First-principles data

Li3 Mn3 O8 Sb1 (C2/m, no. 12) by GGA-PBEsol => formation energy -1.74 eV per atom
MgZn3S4 (Pm), +2.4% uniaxial strain along [010] by PET-OMat-S (machine-learned potential) => volume 21.1 Å³ per atom
GeSi7 (Cm), started as Cm by Tersoff (force field) => volume 20.3 Å³ per atom
Ba1 Fe1 La1 O6 Ti1 (F-43m, no. 216) by GGA-PBEsol => density of states within about 0.2 eV of the Fermi level 0.418 states/eV per atom, spin polarisation near the Fermi level -99.92 %, largest spin moment on one atom 0.932 μB
Al2 Cu1 Ti1 (Imm2, no. 44), ε_[010] = +1.5%, uniaxial by GGA-PBE => lattice constant a 2.733 Å, lattice constant b 9.002 Å, lattice constant c 4.944 Å, density 4.515 g/cm³, mean distance to the nearest neighbour 2.666 Å, shortest distance from Cu to its first shell of neighbours 2.644 Å
Ho2Mn4Si5 (Ibam) by GGA-PBE => lattice constant a 7.663 Å, lattice constant b 16.25 Å, lattice constant c 5.153 Å
ordered Co<sub>2</sub>Ge<sub>0.5</sub>Si<sub>0.5</sub> (Pmc2<sub>1</sub>, no. 26) by SevenNet-l3i5 (machine-learned potential) => formation energy -0.33 eV per atom
S1 Se1 Zr1, 2D sheet, lattice fixed to that of SnSSe by r²SCAN => ionization potential 6.30 eV
TiNF (F-43m), on the lattice of HfNF by GGA-PBE => mean electronic relative permittivity 11.20, long-wavelength refractive index (mean over directions) 3.347, birefringence (extraordinary less ordinary index) 0.000
ordered Sn<sub>0.125</sub>Si<sub>0.375</sub>Ge<sub>0.5</sub> (Pmm2, no. 25) by GGA-PBEsol => formation energy 0.05 eV per atom
HfZr2Nb2N5 (R3m) by revTPSS => density of states within about 0.2 eV of the Fermi level 0.351 states/eV per atom
L12 FePt<sub>3</sub> by GGA-PBE (remark: not the ground state) => density of states within about 0.2 eV of the Fermi level 1.097 states/eV per atom, mean Fermi velocity 3.005 10⁵ m/s, spin polarisation near the Fermi level -38.62 %, largest spin moment on one atom 3.216 μB [measured: ordered moment 3.3 μB (for Fe, neutron diffraction)]
lithium aluminum disulfide (LiAlS<sub>2</sub>) (R-3m, no. 166) by LDA => elastic Debye temperature 585.6 K
C1 Hf1 N1 Nb1 (R3m, no. 160), +3% (0001) biaxial strain by GGA-PBEsol => lattice constant a 3.259 Å, lattice constant c 15.22 Å, density 10.58 g/cm³, mean distance to the nearest neighbour 2.257 Å, shortest distance from C to its first shell of neighbours 2.238 Å, longest distance from C to its first shell of neighbours 2.273 Å
In5P4As (I-4), at 4 GPa by GGA-PBE => lattice constant a 9.285 Å, lattice constant c 5.873 Å, density 5.069 g/cm³, mean distance to the nearest neighbour 2.534 Å, shortest distance from In to its first shell of neighbours 2.526 Å, longest distance from In to its first shell of neighbours 2.604 Å
manganese telluride (MnTe) (Fm-3m, no. 225), nonmagnetic calculation by TPSS => density of states within about 0.4 eV of the Fermi level 2.401 states/eV per atom
scandium aluminate (ScAlO<sub>3</sub>) (R3, no. 146), R3 atomic arrangement with 50% mixed pairs by GGA-PBEsol => volume 10.0 Å³ per atom [measured: ScAlO3 (Pnma): volume 9.30 Å³/atom (diffraction)]
GaInBi2 (P3m1) by LDA (remark: doubtful) => density of states within about 0.2 eV of the Fermi level 0.088 states/eV per atom
pyrochlore silver tantalate (Fd-3m, no. 227), -2.4% (110) biaxial strain by r²SCAN (remark: doubtful) => hole mass (harmonic mean over directions) 1.157 m_e, energy relative to the unstrained cell 13.41 meV/atom
Ba2 Nb1 Sb1 Te6 (P-3m1, no. 164) by GGA-PBEsol => density 6.225 g/cm³, mean distance to the nearest neighbour 3.021 Å, lattice constant a 7.540 Å, lattice constant c 6.800 Å, mean distance from the Te site to its 2 nearest neighbours 2.885 Å
Cr1 N5 Ti3 Zr1 (I4mm, no. 107), -2.4% (001) biaxial strain by GGA-PBEsol => strain normal to the (001) plane 1.124 %
ordered Sn<sub>0.25</sub>Si<sub>0.75</sub>C (Amm2, no. 38) by GGA-PBE => volume 11.9 Å³ per atom
Mg4 Pb4 S7 Se1 (Cm, no. 8), -1% (100) biaxial strain by GGA-PBEsol => longest distance from Mg to its first shell of neighbours 2.645 Å, strain normal to the (100) plane 1.012 %
Cd1 Zr1 (P4/nmm, no. 129) by GGA-PBEsol => density of states within about 0.2 eV of the Fermi level 0.703 states/eV per atom, mean Fermi velocity 3.732 10⁵ m/s
Ag1 In2 Ni1 (F-43m, no. 216) by PET-OMat-S (machine-learned potential) => formation energy 0.20 eV per atom
O6 Ru1 Sr2 Ti1 (P4/mmm, no. 123), -1.2% (100) biaxial strain by r²SCAN => density of states within about 0.2 eV of the Fermi level 0.140 states/eV per atom, spin polarisation near the Fermi level -85.49 %, largest spin moment on one atom 1.422 μB, energy relative to the unstrained cell 4.834 meV/atom, mean in-plane stress, positive in tension -5.244 GPa
ferrite (iron), body-centred cubic before optimization by TPSS => net magnetic moment 2.32 μB per atom [measured: saturation moment per atom 2.22 μB (from saturation magnetisation)]
ordered AlAs<sub>0.25</sub>Sb<sub>0.75</sub> (Cm, no. 8), -1.5% (010) biaxial strain by PBE0 => calculated smallest direct gap 2.034 eV
LaBiAl2O6 (I-42m) by PET-OMat-S (machine-learned potential) => lowest optical phonon at the zone centre (negative if imaginary) -120.6 cm⁻¹
CoCO3 (R-3c), spins alternating (0001) planes by GGA-PBE => largest spin moment on one atom 2.576 μB, energy relative to the ferromagnetic start -22.66 meV per Co atom
Ge1 S4 Sb2, 2D sheet by GGA-PBE (remark: doubtful) => electron affinity 6.01 eV
WMo3Se2Te6 (Imm2), +0.75% shear strain between [001] and [100] by GGA-PBE (remark: doubtful) => hole mass (harmonic mean over directions) 0.735 m_e